Calculated properties

DFT (r2SCAN) run on Os2Al3Ga in C2 finished: atomic volume = 13.9 Å³/atom
DFT (r2SCAN) run on Sc4PdCu2Ga in R-3m, No. 166 finished: atomic volume = 17.7 Å³/atom
hybrid DFT (HSE06) run on ordered AgAl0.5Ga0.5O2 in P2/m, No. 10 finished: atomic volume = 11.5 Å³/atom
PET-OMat-S (machine-learned potential) run on Ca2GeP2 in Cmc2_1, No. 36 finished: atomic volume = 22.8 Å³/atom
MACE-MPA-0+D3(BJ) (machine-learned potential) run on AlSbSSe3 in P1, No. 1 (remark: doubtful: it relaxed to a cell whose proportions differ from the given one's by over 8%) finished: atomic volume = 26.4 Å³/atom
hybrid DFT (HSE06) run on Ca2CuInO3S in P4/nmm finished: atomic volume = 15.2 Å³/atom
DFT (PBEsol) run on RuCu11 in C2/m, No. 12 finished: atomic volume = 11.5 Å³/atom
DFT (r2SCAN) run on VFe2C in Pna2_1, No. 33, -1.5% strain applied along the [100] axis (remark: doubtful) finished: atomic volume = 10.0 Å³/atom
rev-vdW-DF2 run on TiMoReSe6 in Cm, No. 8, under biaxial strain of -1.2% in the (010) plane finished: atomic volume = 20.2 Å³/atom
DFT (PBEsol) run on ZnGaNO in Pca2_1, No. 29, -1.5% strain applied along the [100] axis finished: atomic volume = 11.5 Å³/atom
DFT (LDA) run on SrNiCuAu in Pm, No. 6 finished: atomic volume = 19.7 Å³/atom
rVV10 run on C8H24In2N2 in P2_1/c, No. 14 (remark: doubtful: two programs disagree under rVV10) finished: atomic volume = 9.4 Å³/atom
MACE-MPA-0 (machine-learned potential) run on Ca4Au2Se in P2_1/m, No. 11 finished: atomic volume = 30.3 Å³/atom
DFT (PBEsol) run on HfCr4Al3 in P4/mmm finished: atomic volume = 14.4 Å³/atom
DFT (PBEsol) run on Mg2HgMnTe4 in P3m1, No. 156 (remark: not the ground state) finished: atomic volume = 32.9 Å³/atom
Stillinger-Weber (force field) run on zincblende GaN in F-43m, No. 216, -1.6% strain applied along the [110] axis finished: atomic volume = 11.4 Å³/atom; vs measured: unstrained GaN (P63mc): volume = 11.52 Å³/atom (diffraction)
vdW-DF-C09 run on CF4 in C2/c, No. 15, at 2 GPa finished: atomic volume = 10.4 Å³/atom; vs measured: CF4 (C2/c) at ambient pressure: volume = 13.28 Å³/atom (diffraction)
r2SCAN+D3(BJ)-ATM run on Ti8AgPdZn2 in I4/mmm, No. 139, +1% strain applied along the [001] axis finished: atomic volume = 16.1 Å³/atom
PET-OMat-S (machine-learned potential) run on Ti2RhAl5 in C2/m, No. 12 finished: atomic volume = 15.7 Å³/atom
DFT (r2SCAN) run on Zr2B3 in Cmcm, No. 63 finished: atomic volume = 11.6 Å³/atom
PET-MAD-S 1.6 (machine-learned potential) run on AgAu4InSn2 in Pmm2, No. 25 (remark: doubtful: it relaxed to a cell whose proportions differ from the given one's by over 8%) finished: atomic volume = 21.1 Å³/atom
SevenNet-0 (machine-learned potential) run on Hf6RhSn2 in P-62m finished: atomic volume = 21.3 Å³/atom
DFT (PBEsol) run on WPt5Pd2 in Fmmm, No. 69 finished: atomic volume = 14.8 Å³/atom
DFT (PBEsol) run on YCr2Si2 in I4/mmm, +2% biaxial strain in the (001) plane finished: atomic volume = 16.2 Å³/atom
hybrid DFT (HSE06) run on LiP3O8 in C2/m (remark: doubtful: it relaxed to a cell whose proportions differ from the given one's by over 8%) finished: atomic volume = 12.1 Å³/atom
DFT (PBEsol) run on Ti2V2Si2C in Cm, at 6 GPa finished: atomic volume = 12.6 Å³/atom
SevenNet-l3i5 (machine-learned potential) run on MnCo7 in Fm-3m, No. 225, at 3 GPa finished: atomic volume = 10.2 Å³/atom
DFT (PBEsol) run on PbS in Amm2, No. 38, under biaxial strain of +1% in the (001) plane finished: atomic volume = 29.1 Å³/atom; vs measured: unstrained PbS (Fm-3m): volume = 26.06 Å³/atom (250 K, diffraction)
DFT (PBEsol) run on Ti8CoIr in P2_1/m, No. 11 finished: atomic volume = 15.1 Å³/atom
r2SCAN+SOC run on Ba6MgAu in I4/mmm, No. 139 finished: atomic volume = 50.2 Å³/atom
r2SCAN+D3(BJ) run on epsilon-O in C2/m, at 6 GPa finished: atomic volume = 9.5 Å³/atom
DFT (PBEsol) run on HfZrTiO6 in P3m1, No. 156 finished: atomic volume = 10.2 Å³/atom